Simulation summary

compound, symmetry, system, experimental value, theory, result
Ga5N2As3, "R3m, rhombohedral", -, -, PBEsol, volume 17.9 A^3/atom
Zr3Ta3CN2, "P3m1, trigonal", -, -, PET-OMAD-S (machine-learned potential), lowest optical phonon frequency at Γ (imaginary shown as negative) 45.95 cm^-1
Ta2O5, "Pmmn, orthorhombic", biaxially strained by -3% in the (001) plane, "Ta2O5 (phase not stated): thermal conductivity = 0.2 W/(m K) (thin film coating, photothermal displacement)", PET-OMat-S (machine-learned potential), mean κ_lat (T = 300 K) 5.982 W/(m K); directionally averaged lattice thermal conductivity at 300 K without isotope scattering 5.988 W/(m K)
RuInAgH6, "P312, trigonal", -, -, r2SCAN, heat of formation 0.08 eV per atom
L21 MnCo2Sb, -, -, -, PBEsol, heat of formation -0.06 eV per atom
Ca3P2O8, C2/m, -, "Ca3P2O8 (phase not stated): formation enthalpy = -4120.8 kJ/mol (single crystal, 298 K)", r2SCAN, heat of formation -3.12 eV per atom
Ca3NBi, "P6_3/mmc, hexagonal", -, Ca3NBi (Pm-3m): volume = 23.36 Å³/atom (diffraction), HSE06, volume 25.1 A^3/atom
CuAu4, "I4/mmm, tetragonal", -, -, PBEsol, ρ(300 K) 2.9 μΩ cm
Cd2Sr2SiGe, "P4mm, tetragonal", -, -, optPBE-vdW, D(E) averaged from about 0.2 eV below to about 0.2 eV above E_F 0.215 states/eV per atom
RhRbSe2, "R-3m, rhombohedral", -, -, PBEsol, incompressibility 58 GPa
ZrAl2Ga, P4/mmm, on the lattice of ZrZn2Ga, -, BEEF-vdW, D(E) averaged from about 0.2 eV below to about 0.2 eV above E_F 0.443 states/eV per atom; mean Fermi velocity ⟨v_F⟩ 7.193 10⁵ m/s
BaMg2Cu2, I4/mmm, -, -, MS1, heat of formation -0.03 eV per atom
InKSi2O6, "C2/c, monoclinic", -, -, r2SCAN, ρ 4.122 g/cm^3; mean NN distance 1.775 Å; unit-cell parameter a 9.990 Å; unit-cell parameter b 9.439 Å; unit-cell edge length c 5.390 Å; interaxial angle β in the conventional cell 104.0 degrees
ordered PbS0.5Se0.5, "C2/m, monoclinic", "-3% (001) biaxial strain, out-of-plane dimension fixed", "unstrained PbS0.5Se0.5 (alloy, Fm-3m): band gap = 0.33 eV (300 K)", r2SCAN+SOC, computed band-gap energy 0.00 eV
CoMn, "Pm-3m, cubic", biaxially strained by +2.4% in the (110) plane, -, PBEsol, magnetic moment per atom 2.01 μB per atom
RuPt, P4/nmm, -, -, WC, D(E) averaged from about 0.2 eV below to about 0.2 eV above E_F 0.876 states/eV per atom; mean Fermi velocity ⟨v_F⟩ 5.275 10⁵ m/s